Simulation summary

| Compound | Space group | System | Theory | Net magnetic moment [μB per atom] | measured |
|---|---|---|---|---|---|
| cobalt tin iodide CoSn2I6 | #12 | - | PBEsol+SOC | 0.33 | - |
| cubic perovskite strontium ferrate(IV) | - | - | optB88-vdW | 0.69 | saturation moment per atom 0.7 μB (in a saturating field, 4 K, pulsed-field magnetization along [111]) |
| Ru2Ni2GeSi | #99 | on the lattice of Pt2Ni2GeSi | PBEsol | 0.27 | - |
| Ta3Fe3Ni3Al2Ga | #44 | - | r2SCAN | 0.50 | - |